DFT results

Crystal	Space group	Theory	Volume per atom [Å3/atom]	experiment
U2N2Te	No. 139	r²SCAN	19.6	volume 19.80 Å³/atom (diffraction)
Ce2H4Se	R-3m	r²SCAN	14.7	-
TiVPt2	No. 123	r²SCAN	14.8	-
VWO4	No. 63	r2SCAN+U	10.9	-
skutterudite RhSb3	-	revTPSS	24.8	volume 24.59 Å³/atom (diffraction)
Ca5Si2Bi	No. 140	r²SCAN	28.4	-
C12H16N4Na	C2/c	r2SCAN+rVV10	9.2	-
cubic pyrochlore Cd2Re2O7	-	optB88-vdW	12.5	volume 12.13 Å³/atom (diffraction)
corundum-type V2O3	No. 167	LDA	8.9	volume 9.86 Å³/atom (diffraction)
Sr5In2N4	No. 64	r²SCAN	22.3	-
Ca2LaPd	No. 63	r²SCAN	32.5	-
Tl2PuS2Cl2	No. 63	r2SCAN+rVV10	28.6	-
DyNiSb	F-43m	revTPSS	20.4	volume 20.92 Å³/atom (diffraction)
Ba6RhP2	No. 12	r2SCAN+rVV10	46.8	-
Mg3Sb2	No. 164	revTPSS	26.0	volume 26.18 Å³/atom (diffraction)
Cu3TiO4	No. 12	r2SCAN+U	11.9	-
Ag2NpBr6	No. 162	r2SCAN+rVV10	29.4	-
Ca3Ni6Sn2	No. 229	r²SCAN	17.4	-
Ba2CaZn2	No. 127	r²SCAN	36.9	-
MgNi2O4	No. 12	r2SCAN+U	9.9	-
K3BiF7	Cm	r²SCAN	18.3	-
IrMoTe4	No. 1	r2SCAN+rVV10	26.3	-
K5OBr2	No. 11	r2SCAN+rVV10	40.0	-
MoO2	No. 113	r²SCAN	11.0	MoO2 (P21/c): volume 10.83 Å³/atom (diffraction)
RuVSe4	No. 1	r2SCAN+rVV10	20.1	-
Rb8I4Br3	No. 12	r2SCAN+rVV10	48.0	-
Ba5P3	No. 12	r2SCAN+rVV10	35.2	-
hcp Dy	P63/mmc	HSEsol	31.5	volume 31.52 Å³/atom (diffraction)
Cr2FeNi	Cmm2	r²SCAN	12.1	-
SbTe3O8	No. 206	r²SCAN	15.5	-
NaLi3U2S6	No. 12	r²SCAN	20.8	-
Y4RhBr5	No. 12	r2SCAN+rVV10	29.4	-